Within DFT-PBEsol, ordered CdS0.75Se0.25 (space group Pm) is found to have a volume of 25.5 Å³ per atom.
In2S2Se (space group P-3m1) was studied in PBE+D3(BJ), where its density equals 4.571 g/cm³, its mean distance to the nearest neighbour equals 2.500 Å, its lattice constant a equals 3.969 Å, its lattice constant c equals 9.927 Å and its mean distance from the In site to its 4 nearest neighbours equals 2.522 Å.
In the lab, CdS (P63mc) shows a = 4.137 Å (hexagonal) and a density of 4.82 g/cm³ (greenockite, hexagonal). greenockite (CdS) was studied in DFT-PBE, where its lattice constant a equals 4.197 Å, its lattice constant c equals 6.830 Å, its density equals 4.606 g/cm³, its mean distance to the nearest neighbour equals 2.565 Å and its shortest distance from Cd to another atom equals 2.565 Å.
Within LDA (VWN), ZrHf2NbN4 (space group Cmmm) is found to have a computed band gap of 0.00 eV.
When ZrSiO4 (I41/amd) is measured, the volume is 10.90 Å³/atom (diffraction). ZrSiO4 (space group Cmmm) was studied in MACE-MPA-0+D3(BJ) (machine-learned potential), where its volume equals 10.4 Å³ per atom.
Within DFT (r2SCAN), Sc3AlN4 (space group P-43m) (+0.75% uniaxial strain along [110]) is found to have a lowest optical phonon at the zone centre (negative if imaginary) of 227.6 cm⁻¹.
Within DFT-PBE, AuAg3In3Ga (space group Amm2) ((010)-plane biaxial strain: -2%) is found to have a lattice constant a of 5.122 Å, a lattice constant b of 6.487 Å, a lattice constant c of 9.823 Å, a density of 9.511 g/cm³, a mean distance to the nearest neighbour of 2.906 Å and a shortest distance from Au to its first shell of neighbours of 2.905 Å.
Within SevenNet-l3i5 (machine-learned potential), ordered Al0.6In0.2Ga0.2N (space group R3m) is found to have a formation energy of -0.60 eV per atom.
Within rSCAN, γ′-Cu3Al ((001)-plane biaxial strain: -2%) is found to have a density of states within about 0.2 eV of the Fermi level of 0.284 states/eV per atom.
Mo4Se3Te5 (space group Pm) (-1% biaxial strain in the (001) plane) was studied in rev-vdW-DF2, where its energy relative to the unstrained cell equals 2.680 meV/atom and its mean in-plane stress, positive in tension equals -1.764 GPa.
Within DFT-PBEsol, HfTi3O8 (space group P2/m) (-1% biaxial strain in the (001) plane) is found to have a volume of 10.8 Å³ per atom.
B4AlNSb4 (space group R3m) was studied in DFT-PBEsol, where its shear modulus (Hill average) equals 70.68 GPa, its Young's modulus (Hill average) equals 173.8 GPa, its elastic constant C11 equals 216.2 GPa, its elastic constant C12 equals 60.80 GPa, its elastic constant C13 equals 40.40 GPa and its elastic constant C33 equals 246.7 GPa.